First-principles data

* C$_{2}$Si$_{2}$Ti$_{3}$V [P3m1]: MACE-MPA-0 (machine-learned potential) (remark: without LO-TO splitting) highest optical phonon frequency at Γ 581 cm^-1
* AlN [P42/mnm]: TM atomic volume 10.8 Å^3/atom; vs experiment: AlN (P63mc): volume = 10.43 Å³/atom (diffraction)
* I$_{6}$K$_{2}$LaTl [R3]: r2SCAN static ε$_{r}$ 7.7
* MnSi$_{2}$ [P4/mmm]: PET-OMat-S (machine-learned potential) frequency of the lowest Γ-point optical mode (negative values denote imaginary frequencies) 235.4 cm^-1
* Cl$_{4}$LiY [C2/m]: r²SCAN+D3(BJ) frequency of the lowest Γ-point optical mode (negative values denote imaginary frequencies) 71.09 cm^-1
* Li$_{5}$PS [P4/mmm]: GW (G₀W₀@r²SCAN) computed band gap E$_{g}$ 2.75 eV
* NbRu$_{3}$TaW [P4mm]: MACE-MPA-0 (machine-learned potential) atomic volume 15.7 Å^3/atom
* Al$_{2}$GaLuO$_{6}$ [R3m]: MACE-MPA-0+D3(BJ) (machine-learned potential) atomic volume 10.6 Å^3/atom